{"formula": "SiTe (silicon monotelluride)", "sg": "Cmc21, #36", "xc": "rev-vdW-DF2", "volume per atom [Å3/atom]": 28.5}
{"formula": "CuPd2Zr3", "sg": "Cmmm, #65", "xc": "optB88-vdW", "volume per atom [Å3/atom]": 18.1}
{"formula": "Ga2Mn2Sm", "sg": "I4/mmm, #139", "xc": "r2SCAN meta-GGA", "remark": "not the ground state", "volume per atom [Å3/atom]": 20.2}
{"formula": "cubic perovskite SrFeO3", "sg": "Pm-3m", "case": "+1% biaxial strain in the (001) plane", "xc": "PET-OMat-S (machine-learned potential)", "volume per atom [Å3/atom]": 12.1}
{"formula": "HgCuAgGeS4", "sg": "I-4, #82", "case": "ε_[100] = -1%, uniaxial", "xc": "r2SCAN meta-GGA", "volume per atom [Å3/atom]": 21.4}
{"formula": "Ni2VTe6", "sg": "C2/m, #12", "xc": "r2SCAN+rVV10", "volume per atom [Å3/atom]": 25.2}
{"formula": "TlAlAu2Ti2", "sg": "P-4m2, #115", "xc": "MS1", "volume per atom [Å3/atom]": 19.8}
{"formula": "NiCo3V2", "sg": "C2, #5", "xc": "SOGGA11", "volume per atom [Å3/atom]": 12.0}
{"formula": "Pb2SnZnS4", "sg": "P4/mmm", "xc": "GGA-PBEsol", "volume per atom [Å3/atom]": 23.3}
{"formula": "Pt2NiCu", "sg": "P-1, #2", "xc": "PET-OMat-S (machine-learned potential)", "volume per atom [Å3/atom]": 13.6}
{"formula": "layered LiCrO2", "sg": "R-3m", "case": "-0.8% uniaxial strain along [0001]", "xc": "MACE-MPA-0 (machine-learned potential)", "remark": "not the ground state", "volume per atom [Å3/atom]": 9.2, "experimental value": "unstrained LiCrO2 (R-3m): volume 8.76 Å³/atom (diffraction)"}
{"formula": "Sn2TiS2Se4", "sg": "P3m1, #156", "case": "under 3 GPa", "xc": "r2SCAN+rVV10", "volume per atom [Å3/atom]": 22.2}
{"formula": "In6N5As", "sg": "P31m, #157", "xc": "r2SCAN meta-GGA", "volume per atom [Å3/atom]": 17.3}
{"formula": "Sc2Ca3O6", "sg": "I4/mmm, #139", "xc": "DFT-LDA", "volume per atom [Å3/atom]": 13.1}
{"formula": "AgMnZr2", "sg": "P4/mmm, #123", "case": "under 7.5 GPa", "xc": "r2SCAN meta-GGA", "volume per atom [Å3/atom]": 17.2}
{"formula": "CrLaCl2F4", "sg": "I4/mmm, #139", "case": "alternating spin-up and spin-down (001) planes", "xc": "r2SCAN+rVV10", "volume per atom [Å3/atom]": 22.7}